1. Pt3Ni2CuAl6 [Cmmm, #65], -2.25% biaxial strain parallel to (001), zero out-of-plane strain: DFT-r2SCAN computed E_gap 0.0 eV
2. La4Y2Ge3Se3 [P-1, #2]: HISS computed E_gap 0.0 eV
3. RbCd2Zn2As3 [P-4m2, #115]: DFT-r2SCAN (remark: doubtful) atomic volume 25 A^3/atom
4. VPtSe2Te2 [P-3m1, #164]: DFT-HSE06 (remark: doubtful: it includes the strain energy of another functional's geometry) heat of formation -0.5 eV per atom
5. LaMnGe [P4/nmm], +2% uniaxial strain along [001]: DFT-PBEsol average DOS within approximately ±0.2 eV of the Fermi level 0.782 states/eV per atom, near-EF spin polarization -70.06 %, maximum site-projected spin moment 2.021 Bohr magnetons, magnetocrystalline anisotropy energy (MAE, easy axis positive) 0.201 meV per atom, E_MCA/V (easy axis positive) 1.562 MJ/m³, μ_orb of the most magnetic element 0.015 Bohr magnetons; vs experimental value: unstrained LaMnGe (P4/nmm): ordered moment 3.58 μB (for Mn, 2 K, neutron powder diffraction)
6. Na2HF [P4/mmm, #123]: DFT-r2SCAN atomic volume 13 A^3/atom
7. Zn2EuSb2 [P-3m1, #164]: MACE-MPA-0 (machine-learned potential) atomic volume 27 A^3/atom
8. Ba2PtCoSb2 [P-6m2, #187]: DFT-HSE06 computed E_gap 0.0 eV
9. Co7Al [Fm-3m, #225]: EAM (force field) atomic volume 12 A^3/atom
10. Hf3PtS6Se2 [C2/m, #12]: SevenNet-l3i5 (machine-learned potential) (remark: doubtful: it includes the strain energy of another functional's geometry) heat of formation -1.2 eV per atom
11. CrMn2Co [Fm-3m, #225], (110) in-plane biaxial strain of +1.6%: MEAM (force field) elastic strain energy 5.039 meV per atom, average in-plane stress (tensile positive) 4.125 GPa
12. Ti4AlN3 MAX phase, (10-10) in-plane biaxial strain of +1%: DFT-HSE06 computed E_gap 0.0 eV; vs experimental value: unstrained Ti4AlN3 (P63/mmc): band gap 0 eV (a metal, no gap)
13. FePdPt2Ni4 [P-4m2]: DFT-PBEsol atomic volume 12 A^3/atom
14. Bi2STeH2 [P-3m1, #164]: WC atomic volume 19 A^3/atom
15. Y2AuPd3 [P4mm, #99], +1% uniaxial deformation along [100]: HISS (remark: doubtful) average DOS within approximately ±0.2 eV of the Fermi level 0.300 states/eV per atom
16. Pt3Rh3Al2 [Pmmm, #47], in the unit cell of Pt3Cu3Al2: DFT-HSE06 average DOS within approximately ±0.2 eV of the Fermi level 0.490 states/eV per atom
17. MnAl [Imma, #74], NM calculation: DFT-HSE06 average DOS within approximately ±0.4 eV of the Fermi level 0.703 states/eV per atom
18. WO2 [R3m, #160]: HSE06+D3(BJ) computed smallest valence-to-conduction band gap at the same k-point 2.311 eV
19. HgIn4As4Se [R3m, #160]: SOGGA heat of formation -0.2 eV per atom
20. Pt3Mn4 [R3, #146], under 10 GPa pressure: DFT-PBEsol (remark: not the ground state; doubtful: the cells may be in different spin or electronic states, so their differences needn't come from the stated change) average DOS within approximately ±0.2 eV of the Fermi level 1.239 states/eV per atom, near-EF spin polarization 4.48 %, maximum site-projected spin moment 1.887 Bohr magnetons
21. Be3HgS4 [P-43m]: r²SCAN-L atomic volume 17 A^3/atom
22. Mn8Co10NiPd [I4/mmm, #139]: DFT-PBEsol atomic volume 11 A^3/atom
23. double perovskite Ba2LuRuO6, R-3 before relaxation: HSE12 (remark: not the ground state) computed E_gap 2.7 eV
24. Rb5RhTeO2 [P4/mmm]: BEEF-vdW magnetic moment per atom 0.2 μB/atom
25. CdLi2SiTe4 [I-42m, #121]: DFT-r2SCAN computed E_gap 1.6 eV
26. MoCo3Si2 [P4/mmm, #123]: DFT-r2SCAN K0 254 GPa
27. Mn5Co6Si [Immm, #71], (001) in-plane biaxial strain of +4.5%: SOGGA11 average DOS within approximately ±0.4 eV of the Fermi level 0.801 states/eV per atom, near-EF spin polarization 62.88 %, maximum site-projected spin moment 2.790 Bohr magnetons
28. C7H4Br2Se [P2_1/m, #11]: r²SCAN+rVV10 computed E_gap 1.1 eV
29. CH4N2Se [P4/nmm, #129]: SevenNet-0+D3(BJ) (machine-learned potential) (remark: doubtful: it relaxed to a cell whose proportions differ from the given one's by over 8%) Hill-averaged shear modulus GH 9.87 GPa, Young's modulus (Voigt–Reuss–Hill average) 25.91 GPa, elastic tensor component C11 34.60 GPa, elastic tensor component C12 7.99 GPa, elastic tensor component C13 20.81 GPa, elastic tensor component C33 53.35 GPa
30. Sc5FeTe4 [I4/m, #87], under 0.5 GPa pressure: DFT-r2SCAN atomic volume 25 A^3/atom
31. InGa3Al2N6 [C222, #21]: PET-OMAD-S (machine-learned potential) atomic volume 12 A^3/atom
32. ferberite (FeWO4) [P2/c]: MVS average DOS within approximately ±0.4 eV of the Fermi level 0.461 states/eV per atom, near-EF spin polarization -99.75 %, maximum site-projected spin moment 3.781 Bohr magnetons; vs experimental value: ordered moment 4.75 μB (for Fe, 30 K, neutron powder diffraction)